First-principles data

Within r2SCAN, a 2D sheet of Ge<sub>2</sub>PBr (+2.4% biaxial strain in its plane) is found to have a calculated band gap of 1.08 eV.
Ge<sub>2</sub>PbC<sub>3</sub> in P3m1, No. 156 was studied in r2SCAN, where its average volume per atom equals 14.4 Å³/atom.
Within rVV10, MgSnS<sub>2</sub> in P4/nmm, No. 129 (at 4 GPa) is found to have a m<sub>e</sub>* of 0.37 m_e.
Within PBEsol, hawleyite (CdS) is found to have an average volume per atom of 24.8 Å³/atom. As measured, CdS (F-43m) has a volume of 24.81 Å³/atom (diffraction).
Fe<sub>3</sub>Ni<sub>2</sub> in Fmmm, No. 69 was studied in MACE-MPA-0 (machine-learned potential), where its ΔE<sub>f</sub> equals 0.00 eV atom⁻¹.
CaMg<sub>5</sub>SnGeO<sub>2</sub> in Amm2, No. 38 was studied in LDA, where its average volume per atom equals 15.9 Å³/atom.
Within PBEsol, GaAlN2 in Cm is found to have an average volume per atom of 10.9 Å³/atom.
Ge<sub>2</sub>SnSiO<sub>8</sub> in Immm, No. 71 (-0.8% biaxial strain in the (010) plane) was studied in PBEsol, where its longest Sn bond length in the first coordination shell equals 2.022 Å and its lattice strain perpendicular to the (010) planes equals 0.319 %.
Within rev-vdW-DF2, SnGe<sub>3</sub>Se<sub>2</sub>Te<sub>2</sub> in Pm, No. 6 (-0.5% biaxial strain in the (001) plane) is found to have a length of lattice vector a of 4.458 Å, a cell length b of 4.108 Å, a cell parameter along the c axis of 11.70 Å, a mass density of 5.813 g/cm3, an average nearest-neighbor distance of 2.708 Å and a minimum distance from Sn to its nearest neighbors of 2.769 Å.
TiOHCl in Pmm2, No. 25 (-1.6% biaxial strain in the (001) plane) was studied in MACE-MPA-0 (machine-learned potential), where its strain energy per atom equals 2.652 meV/atom and its mean in-plane normal stress in the tension-positive convention equals -2.171 GPa.
Within PBEsol, SiO<sub>2</sub> in Cmce, No. 64 is found to have a ΔE<sub>f</sub> of -2.88 eV atom⁻¹. As measured, SiO2 (α-tridymite) has a formation enthalpy of -909.06 kJ/mol (298 K).
InGa<sub>2</sub>AlS<sub>6</sub> in Cm, No. 8 was studied in PBEsol, where its m<sub>e</sub>* equals 0.17 m_e.
Within revPBE, EuPd2Ge2 in P4/nmm (+1.5% biaxial strain in the (110) plane) is found to have a maximum spin magnetic moment on a single atom of 7.002 μB.
A 2D sheet of GeSb<sub>2</sub>S<sub>4</sub> was studied in PBE0@PBE, where its calculated minimum direct band gap equals 1.427 eV.
Within LDA, InGa<sub>2</sub>AlO<sub>6</sub> in R3, No. 146 (-0.75% uniaxial strain along [1-100]) is found to have a length of lattice vector a of 5.010 Å, a cell parameter along the c axis of 13.53 Å, a mass density of 6.353 g/cm3, an average nearest-neighbor distance of 1.917 Å, a minimum distance from Ga to its nearest neighbors of 1.902 Å and a longest Ga bond length in the first coordination shell of 2.107 Å.
Within PBEsol, NaAuC<sub>2</sub>N<sub>2</sub> in R-3, No. 148 (+1% biaxial strain in the (0001) plane) is found to have an average volume per atom of 17.2 Å³/atom.
A 2D sheet of MnBi<sub>2</sub>Te<sub>4</sub> (+6% biaxial strain in its plane) was studied in PBEsol, where its average nearest-neighbor distance equals 3.016 Å, its vertical height h between the lowest and highest atoms equals 10.05 Å, its minimum distance from Te to its nearest neighbors equals 2.955 Å and its longest Te bond length in the first coordination shell equals 3.061 Å.
Cd<sub>2</sub>ZnSeTe<sub>2</sub> in Imm2, No. 44 was studied in PBE, where its calculated minimum direct band gap equals 0.482 eV.
TiN (-1% uniaxial strain along [110]) was studied in PBE, where its mean density of states in a window of roughly ±0.2 eV centred on E<sub>F</sub> equals 0.426 states/eV per atom, its mean Fermi velocity ⟨v<sub>F</sub>⟩ equals 6.975 10⁵ m/s, its strain energy per atom equals 1.393 meV/atom and its uniaxial stress (+ tensile, − compressive) equals -4.481 GPa.
Within PBEsol, TaNb<sub>5</sub>C<sub>6</sub> in P-6, No. 174 (+1% biaxial strain in the (0001) plane) (remark: doubtful: the cells may differ in a second way, such as a distortion that only some of them made, so their differences needn't come from the stated change) is found to have a mean density of states in a window of roughly ±0.4 eV centred on E<sub>F</sub> of 0.599 states/eV per atom, a strain energy per atom of 3.576 meV/atom and a mean in-plane normal stress in the tension-positive convention of 3.829 GPa.
Pt in Fm-3m (at 3 GPa) was studied in PBEsol, where its mean density of states in a window of roughly ±0.2 eV centred on E<sub>F</sub> equals 1.755 states/eV per atom and its mean Fermi velocity ⟨v<sub>F</sub>⟩ equals 4.380 10⁵ m/s.
zinc-blende CuBr was studied in PBEsol, where its length of lattice vector a equals 5.580 Å, its mass density equals 5.484 g/cm3 and its average nearest-neighbor distance equals 2.416 Å. In the lab, it shows a = 5.68 Å (cubic) and a density of 5.137 g/cm³ (γ, 289 K, pycnometry).
Ga2AlSb3 in I-4m2 was studied in PBEsol, where its calculated minimum direct band gap equals 0.360 eV.
GaYN<sub>2</sub> in P3m1, No. 156 was studied in PBE, where its lowest zone-center optical phonon frequency (negative if imaginary) equals 119.5 cm⁻¹.
Within MACE-MPA-0 (machine-learned potential), CdZnPbGeO<sub>6</sub> in R3, No. 146 is found to have a bulk elastic modulus of 134 GPa.
LaIrIn<sub>5</sub> in P4/mmm, No. 123 (+1.6% biaxial strain in the (001) plane, other dimensions held) was studied in PBEsol, where its calculated band gap equals 0.00 eV.
Within PBEsol, IrCoSi<sub>4</sub> in R-3m, No. 166 (at 16 GPa) is found to have an average volume per atom of 12.9 Å³/atom.
InGaPSb in Cm, No. 8 (-2.4% uniaxial strain along [001]) was studied in PET-OMat-S (machine-learned potential), where its average volume per atom equals 27.8 Å³/atom.
Sn2Cu5Te7 in C2 (-1% uniaxial strain along [001]) was studied in PBEsol, where its longest Cu bond length in the first coordination shell equals 2.540 Å and its average Poisson strain equals 0.380 %.
Within PBE, MoNbVSi<sub>6</sub> in P2, No. 3 is found to have an average volume per atom of 13.7 Å³/atom.
GeSnO<sub>2</sub> in P2<sub>1</sub>/m, No. 11 was studied in PBEsol, where its calculated minimum direct band gap equals 1.877 eV.
Within GLLB-SC, ScGeBi3S7 in P3m1 is found to have a harmonic mean of the directional hole effective masses of 1.285 m_e.